We ran PBEsol on Rb2PdH6 (space group No. 225) and found that its volume is 16.8 Å³ per atom. When SrWNiAs2 (space group I-4m2) is calculated with r²SCAN, the volume is 20.2 Å³ per atom. We ran HISS on Sr5Ag (space group No. 123) and found that its volume is 48.5 Å³ per atom. We ran r²SCAN on BeHgZn2Se4 (space group No. 160) (uniaxial [0001] strain of +2%) and found that its volume is 23.1 Å³ per atom. We ran PET-OMAD-S (machine-learned potential) on Ta2NbRu3 (space group No. 123) (under 5 GPa) and found that its volume is 15.2 Å³ per atom. We ran PET-OMAD-S (machine-learned potential) on beta-Lu2Si2O7 and found that its volume is 12.7 Å³ per atom. As measured, it has a volume of 12.51 Å³/atom (293 K, diffraction). When Pt5PdS12 (space group No. 12) (uniaxial [100] strain of +1.6%) is calculated with rev-vdW-DF2, the volume is 19.3 Å³ per atom. When HfCu4Zn (space group No. 216) (uniaxial [110] strain of -0.5%) is calculated with r²SCAN, the volume is 13.3 Å³ per atom. We ran PBEsol on RbLiH2Br2Cl2 (space group C2) and found that its volume is 24.8 Å³ per atom. We ran r²SCAN on Cu3AsS4 (space group I-42m) and found that its volume is 18.1 Å³ per atom. As measured, Cu3AsS4 (Pmn21) has a volume of 18.37 Å³/atom (diffraction). When Pb4CdS3Se2 (space group I4/mmm) (-2.4% uniaxial strain along [001]) is calculated with PET-OMat-S (machine-learned potential), the volume is 26.9 Å³ per atom. We ran r2SCAN+rVV10 on Ag2PdO2 (space group No. 71) (-1% equibiaxial strain in (010)) and found that its volume is 13.2 Å³ per atom. As measured, unstrained Ag2PdO2 (Immm) has a volume of 13.56 Å³/atom (diffraction). When CaSnCl6 (space group R-3) is calculated with PBEsol, the volume is 25.9 Å³ per atom. When C2H2N4O12 (space group No. 14) (-2.4% equibiaxial strain in (010)) is calculated with PET-OMat-S+D3(BJ) (machine-learned potential), the volume is 11.7 Å³ per atom. In the lab, unstrained C2H2N4O12 (P21/c) shows a volume of 11.43 Å³/atom (173 K, diffraction). When permingeatite (Cu3SbSe4) is calculated with PBEsol, the volume is 22.2 Å³ per atom. Experimentally, Cu3SbSe4 (I-42m) has a volume of 22.59 Å³/atom (diffraction). We ran HSE06 on HgZnSe2 (space group No. 8) (uniaxial [11-20] strain of +1.5%) and found that its volume is 26.4 Å³ per atom.